{"compound": "rhombohedral S₃ScSi", "space_group": "R3̄, No. 148", "method": "HSE06", "calculated band gap [eV]": 2.05}
{"compound": "trigonal Ca₂GeSe₃", "space_group": "P3̄m1, No. 164", "method": "HSE06", "calculated band gap [eV]": 2.16}
{"compound": "trigonal Dy₂O₂S (dysprosium oxysulfide)", "space_group": "P3̄m1, No. 164", "method": "HSE06", "remark": "4f levels left out", "calculated band gap [eV]": 4.09}
{"compound": "orthorhombic CuLa₂SSbSe₄", "space_group": "Pnma, No. 62", "method": "r2SCAN+rVV10", "calculated band gap [eV]": 0.63}
{"compound": "orthorhombic CaCoO₄Rh", "space_group": "Pnma, No. 62", "method": "HSE06", "calculated band gap [eV]": 2.73}
{"compound": "trigonal Ir₂Li₂Mg₂Sn₃Zr₂", "space_group": "P3̄m1, No. 164", "method": "r2SCANh", "calculated band gap [eV]": 0.00}
{"compound": "rhombohedral Cs₂In₂O₃", "space_group": "R32, No. 155", "method": "DD-r2SCANH with spin-orbit coupling", "calculated band gap [eV]": 3.08}
{"compound": "cubic Ba₇Ni₂O₉", "space_group": "Fm3̄m, No. 225", "method": "r2SCAN+U", "calculated band gap [eV]": 2.30}
{"compound": "monoclinic O₁₆PdPo₇", "space_group": "C2, No. 5", "method": "r²SCAN", "calculated band gap [eV]": 1.56}
{"compound": "cubic F₆FeLiRb₂", "space_group": "Fm3̄m, No. 225", "method": "r²SCAN", "calculated band gap [eV]": 2.73}
{"compound": "WMoSe2S2", "space_group": "P-6m2", "measured": "WMoSe2S2 (alloy, P63/mmc): optical gap 1.74 eV (nanostructure, UV-Vis absorbance)", "method": "G0W0 with spin-orbit coupling", "calculated band gap [eV]": 1.22}
{"compound": "rhombohedral AlB₂FeO₆", "space_group": "R3̄, No. 148", "method": "r2SCAN+U", "calculated band gap [eV]": 2.71}
{"compound": "tetragonal Pb₂Te₅Tl₂Zr", "space_group": "P4₁, No. 76", "method": "HSE06", "calculated band gap [eV]": 1.06}
{"compound": "W2Si3As3S4", "space_group": "P-6", "method": "HSE06", "calculated band gap [eV]": 1.50}
{"compound": "trigonal OSi₃Y", "space_group": "P3̄m1, No. 164", "method": "HSE06", "calculated band gap [eV]": 1.32}
{"compound": "monoclinic BaInO₆SbSr", "space_group": "P2₁, No. 4", "method": "HSE06", "calculated band gap [eV]": 3.18}
{"compound": "rhombohedral ordered In₀.₅Ga₀.₅F₃", "space_group": "R3̄, No. 148", "method": "HSE06", "calculated band gap [eV]": 6.96}
{"compound": "Ga3AlO6", "space_group": "Pna21", "measured": "Al0.5Ga1.5O3 (alloy, monoclinic beta, C2/m): band gap 5.15 eV (film, XPS energy loss onset)", "method": "HSE06", "calculated band gap [eV]": 4.74}
{"compound": "tetragonal K₂N₄O₃", "space_group": "P4̄2₁m, No. 113", "method": "HSE06", "calculated band gap [eV]": 3.40}
{"compound": "orthorhombic AcHO", "space_group": "Pnma, No. 62", "method": "HSE06", "calculated band gap [eV]": 4.68}
{"compound": "orthorhombic ScOF (scandium oxyfluoride)", "space_group": "Pca2₁, No. 29", "method": "HSE06", "calculated band gap [eV]": 6.36}
{"compound": "fergusonite lanthanum niobate", "measured": "band gap 4.35 eV (monoclinic fergusonite, powder, UV-vis diffuse reflectance)", "method": "HSE06", "calculated band gap [eV]": 5.37}
{"compound": "Li2CuVSe2S2", "space_group": "P2", "method": "HSE06", "calculated band gap [eV]": 2.15}
{"compound": "orthorhombic ordered Sn₀.₈₇₅Ge₀.₁₂₅O₂", "space_group": "Immm, No. 71", "method": "r²SCAN", "calculated band gap [eV]": 1.75}
{"compound": "triclinic ordered Cs₀.₅Li₀.₅BeI₃", "space_group": "P1, No. 1", "method": "GW (G0W0@r2SCAN)", "calculated band gap [eV]": 6.22}
{"compound": "MgAlF5", "space_group": "C2/c", "method": "HSE06", "calculated band gap [eV]": 9.38}
{"compound": "chalcopyrite copper iron selenide", "method": "HSE06", "calculated band gap [eV]": 1.40}
{"compound": "Hf3N4", "space_group": "Cmcm", "measured": "Hf3N4 (cubic (c-Hf3N4), I-43d): band gap 1.8 eV", "method": "HSE06", "calculated band gap [eV]": 0.77}
{"compound": "orthorhombic PbSe₄", "space_group": "P2₁2₁2₁, No. 19", "method": "HSE06", "calculated band gap [eV]": 1.49}
{"compound": "monoclinic Be₁₁S₁₂Zn₂", "space_group": "C2, No. 5", "method": "HSE06", "calculated band gap [eV]": 2.17}
{"compound": "TlInAl2As4", "space_group": "I-4", "method": "HSE06", "calculated band gap [eV]": 1.15}
{"compound": "cubic F₆GaLiRb₂", "space_group": "Fm3̄m, No. 225", "method": "HSE06", "calculated band gap [eV]": 8.81}